Calculations on Ti3In (Fm-3m) with r2SCAN (remark: doubtful) yield a V/N of 18.3 A^3/atom.
With HSE06, we obtain for NbMo3W2CN5 (Pm) a V/N of 10.1 A^3/atom.
With HSE06, we obtain for Co2Pd4Ni5 (C2/m) (remark: doubtful: the cells may be in different spin or electronic states, so their differences needn't come from the stated change) a V/N of 13.2 A^3/atom.
With PET-OMat-S (machine-learned potential), we obtain for WTi3Mo2C6 (C2/m) a V/N of 10.3 A^3/atom.
Calculations on Zr2TiN3 (P-62c) with r2SCAN yield a V/N of 12.2 A^3/atom.
With PBEsol, we obtain for PbSn4S5 (I4) a V/N of 24.1 A^3/atom.
Calculations on AgAl3As2Te2 (P-4m2) with r2SCAN yield a V/N of 26.6 A^3/atom.
With rev-vdW-DF2, we obtain for Pb2MoO5 (I4mm) a V/N of 18.4 A^3/atom. In experiments on Pb2MoO5 (C2/m), the volume is 16.98 Å³/atom (diffraction).